VWN in P4/nmm
functional: PBEsol
incompressibility: 325 GPa

L12 Ir3Nb
functional: PBEsol
incompressibility: 349 GPa

WC-type ZrS in P-6m2
functional: PET-OMAD-S (machine-learned potential)
incompressibility: 141 GPa

Zr2LuB6 in R-3m
functional: PBEsol
incompressibility: 230 GPa

α-gallium mononitride, (11-20) biaxial strain, ε = +1.6%
functional: PBEsol
incompressibility: 172 GPa
experiment: unstrained GaN (hexagonal, P63mc): bulk modulus 193 GPa (isotropic Voigt average from measured single-crystal stiffnesses)

tetragonal titanium(II) hydride, P = 3 GPa
functional: PET-OMAD-S (machine-learned potential)
incompressibility: 160 GPa
experiment: TiH2 (I4/mmm): bulk modulus 142 GPa (powder, synchrotron X-ray diffraction to 90 GPa)

Mo2TiTa in Fm-3m
functional: PBEsol
incompressibility: 214 GPa

CuAu-ordered GaInP2 in P-4m2
functional: PBEsol
incompressibility: 75 GPa

rock-salt yttrium monosulphide in Fm-3m
functional: r2SCAN
incompressibility: 100 GPa
experiment: bulk modulus 96.95 GPa (single crystal, from ultrasonic single-crystal elastic constants)

fluorite-type strontium difluoride
functional: PBEsol
incompressibility: 73 GPa
experiment: bulk modulus 74 GPa

TlInS2-II in R-3m
functional: PBEsol
incompressibility: 55 GPa

Al3PN2 in Cmc21
functional: PET-OMat-S (machine-learned potential)
incompressibility: 142 GPa

TiNbAl2 in I4/mmm
functional: PET-OMat-S (machine-learned potential)
incompressibility: 129 GPa

MgCdTe2 in R3m
functional: PET-OMAD-S (machine-learned potential)
incompressibility: 38 GPa

diamond-cubic germanium in Fd-3m
functional: PBEsol
incompressibility: 68 GPa
experiment: bulk modulus 75 GPa (4-coordinated)

GaAlP2 in P-4m2
functional: PET-OMAD-S (machine-learned potential)
incompressibility: 81 GPa